First-principles data

We ran OFR2 on Pt3Pd3Ge2Si (#38) and found that its volume per atom is 14.7 Å³ per atom. When AgRhO2 (#194) is calculated with DFT (PBEsol), the volume per atom is 12.5 Å³ per atom. We ran DFT (r2SCAN) on Zn2OSe (#156) (at 1 GPa) and found that its volume per atom is 16.7 Å³ per atom. We ran AM05 on zinc-blende CdSe and found that its volume per atom is 28.7 Å³ per atom. In experiments on CdSe (P63mc), the volume is 28.05 Å³/atom (diffraction). We ran SevenNet-l3i5 (machine-learned potential) on ZrGeO4 (#65) and found that its volume per atom is 11.5 Å³ per atom. Experiment gives ZrGeO4 (I41/a) a volume of 10.41 Å³/atom (diffraction). When YNiB2 (Amm2) (at 6 GPa) is calculated with OFR2, the volume per atom is 12.9 Å³ per atom. When B1 CaSe is calculated with DFT (LDA), the volume per atom is 24.4 Å³ per atom. We ran SOGGA on Pd2AgSn2 (P-3m1) and found that its volume per atom is 19.0 Å³ per atom. We ran DFT (PBEsol) on CdIn2SiP4 (#121) and found that its volume per atom is 23.1 Å³ per atom. We ran LAK on PdAuAg (#107) and found that its volume per atom is 18.2 Å³ per atom. We ran MS1 on Cs3KH4 (#221) and found that its volume per atom is 31.6 Å³ per atom. We ran hybrid DFT (HSE06) on Cu4Si (#65) and found that its volume per atom is 13.3 Å³ per atom.